PBE+D3(BJ) gives ordered Sr$_{0.5}$Ca$_{0.5}$H$_{2}$ (space group Cmc2$_{1}$) (at 2 GPa) a computed band-gap energy of 1.8 eV.

DFT (PBE) predicts that ordered In$_{0.5}$Ga$_{0.5}$P$_{0.5}$Sb$_{0.5}$ (space group Pm) has an atomic volume of 28 A^3/atom.

PW91 predicts that cubic NSc (+3.38% shear strain between [110] and [001]) (remark: without LO-TO splitting) has a maximum zone-center phonon frequency (no LO-TO splitting) of 296 cm⁻¹. Experiment gives NSc (Fm-3m) a highest zone-centre phonon of 340.7 cm⁻¹ (film, spectroscopic ellipsometry).

DFT (PBEsol) predicts that BaK$_{2}$S$_{2}$ (space group P$\bar{3}$m1) (remark: without LO-TO splitting) has a maximum zone-center phonon frequency (no LO-TO splitting) of 200 cm⁻¹.

BLYP predicts that a nanosheet of BiITe (+1% biaxial strain in its plane) (remark: doubtful) has a VBM depth below vacuum of 5.9 eV.

RPBE predicts that PtFe (space group Pm-3m) (remark: not the ground state) has an atomic volume of 15 A^3/atom. In the lab, PtFe (P4/mmm) shows a volume of 13.80 Å³/atom (diffraction).

DFT (PBEsol) predicts that L21 AlFe$_{2}$Mn (+2.4% uniaxial strain along [110], other dimensions held) (remark: not the ground state) has a magnetization M of 0.5 μB per atom. Experimentally, unstrained AlFe2Mn (Fm-3m) has a saturation moment per atom of 0.395 μB (magnetization).

DFT (PBEsol) gives CoFe$_{3}$Ni$_{8}$ (space group P2/m) (+2.25% uniaxial strain along [001]) a density of states within about 0.4 eV of the Fermi energy of 0.851 states/eV per atom, an electron spin polarization in an energy window around E$_{F}$ of -55.95 % and a maximum site-projected spin moment of 2.904 μ_B.

SevenNet-l3i5 (machine-learned potential) predicts that Cr2HfZrN4 (space group Cmmm) has an atomic volume of 11 A^3/atom.

DFT (PBE) predicts that Ga$_{2}$MnSe$_{4}$ (space group I$\bar{4}$2m) (remark: not the ground state) has a lattice parameter a of 5.531 Å, a cell length c of 11.70 Å, a density of 4.737 g cm⁻³ and an average nearest-neighbor distance of 2.474 Å.

DFT (PBEsol) predicts that Cr$_{4}$MgO$_{8}$ (space group R$\bar{3}$m) (remark: doubtful) has a density of states within about 0.4 eV of the Fermi energy of 0.505 states/eV per atom and an electron spin polarization in an energy window around E$_{F}$ of 97.64 %.

DFT (PBEsol) predicts that HfVSe4 (space group Pc) (-0.75% biaxial strain in the (001) plane) has a distance from selenium to the furthest atom in its first coordination sphere of 2.851 Å and a relative change in the (001) interplanar spacing of 0.733 %.

r2SCAN+rVV10 gives BGe$_{2}$V (space group R3m) (remark: not the ground state) a density of states within about 0.2 eV of the Fermi energy of 0.499 states/eV per atom, a mean Fermi velocity ⟨v$_{F}$⟩ of 4.102 10⁵ m/s, an electron spin polarization in an energy window around E$_{F}$ of 40.60 % and a maximum site-projected spin moment of 2.789 μ_B.

revTPSS gives IrPt3Si4 (space group I4mm) (remark: doubtful: it includes the strain energy of another functional's geometry) a heat of formation of -0.7 eV atom⁻¹.

DFT (PBEsol) predicts that AlMnO$_{6}$Sr$_{2}$ (space group P4/mmm) (on the lattice of Sr2MnFeO6) has a density of states within about 0.2 eV of the Fermi energy of 0.571 states/eV per atom, an electron spin polarization in an energy window around E$_{F}$ of 61.66 % and a maximum site-projected spin moment of 2.134 μ_B.

HSE06@PBE gives zinc-blende ZnSe (space group F-43m) (-2.25% biaxial strain in the (110) plane, other dimensions held) a computed E$_{g}$ (direct) of 2.523 eV. Experimentally, ZnSe (F-43m) has a band gap of 2.7 eV (p-type).

DFT (LDA) predicts that a sheet of SnBiInTe4 (-0.75% biaxial strain in its plane) (remark: doubtful) has a VBM depth below vacuum of 4.9 eV.

DFT (PBEsol) predicts that C$_{2}$VW (space group Pmm2) (+2% biaxial strain in the (001) plane) has an atomic volume of 10 A^3/atom.

SevenNet-l3i5 (machine-learned potential) predicts that ordered Ba$_{0.5}$Sr$_{0.5}$NbO$_{3}$ (space group P4/mmm) has a bulk modulus K of 169 GPa.

DFT (PBE) gives AlNbO$_{6}$Sr$_{2}$ (space group P4/mmm) (on the lattice of Sr2ScNbO6) (remark: doubtful) an electron effective mass m* of 0.41 m₀.

HSE06+D4 gives Al$_{2}$O$_{5}$Si (space group C2/c) a computed band-gap energy of 7.8 eV. Experiment gives Al2O5Si (Pnma) a band gap of 9.1 eV (single crystal, XPS valence edge plus core-level electron energy loss onset).

PET-OMAD-S (machine-learned potential) predicts that AlGaNP (space group P3m1) (-1% biaxial strain in the (10-10) plane) has an E(ε) − E(0) of 1.996 meV per atom and an average of the two in-plane principal stresses (tension taken as positive) of -2.155 GPa.

DFT (r2SCAN) predicts that TiNiZn2 (space group Fm-3m) has a density of states within about 0.2 eV of the Fermi energy of 0.481 states/eV per atom and a mean Fermi velocity ⟨v$_{F}$⟩ of 2.979 10⁵ m/s.

LAK predicts that xenotime-type O$_{4}$PSc (+2% biaxial strain in the (001) plane) has a computed band-gap energy of 5.1 eV. In the lab, unstrained O4PSc (I41/amd) shows an optical gap of 7.0 eV (single crystal, excitonic).

DFT (PBEsol) gives Pt3PdGeSi3 (space group Pm) a heat of formation of -0.6 eV atom⁻¹.

DFT (PBE) gives vacancy-ordered double perovskite Cs$_{2}$I$_{6}$Sn (-1.5% uniaxial strain along [111]) a lattice parameter a of 12.02 Å, a density of 4.386 g cm⁻³, an average nearest-neighbor distance of 3.199 Å, a minimum first-shell distance around I of 2.910 Å, a distance from iodine to the furthest atom in its first coordination sphere of 2.910 Å and a mean lateral strain ε$_{lat}$ of 0.382 %. As measured, unstrained Cs2I6Sn (cubic, Fm-3m) has a = 11.628 Å (powder, 298 K, XRD Rietveld refinement).

DFT (r2SCAN) predicts that O$_{2}$Ti (space group P4$_{2}$/nmc) has an atomic volume of 10 A^3/atom. In the lab, O2Ti (P42/mnm) shows a volume of 10.38 Å³/atom (diffraction).

SevenNet-0 (machine-learned potential) predicts that Th2S3-type O$_{3}$Ti$_{2}$ (space group Pnma) (+1% biaxial strain in the (001) plane) has an atomic volume of 9 A^3/atom. In the lab, unstrained O3Ti2 (R-3c) shows a volume of 10.53 Å³/atom (diffraction).

DFT (PBE) predicts that AlO$_{6}$ScY$_{2}$ (space group P$\bar{6}$m2) has an atomic volume of 13 A^3/atom.

revPBE+D3 predicts that Hg$_{2}$MgSeTe$_{2}$ (space group P3m1) has a bulk modulus K of 45 GPa.

DFT (PBEsol) gives Ge$_{2}$LaPd$_{2}$ (space group I4/mmm) (-3% uniaxial strain along [001]) an atomic volume of 19 A^3/atom.

DFT (LDA) predicts that ordered GeSe$_{0.75}$S$_{0.25}$ (space group Cmc2$_{1}$) has an electron effective mass m* of 0.17 m₀.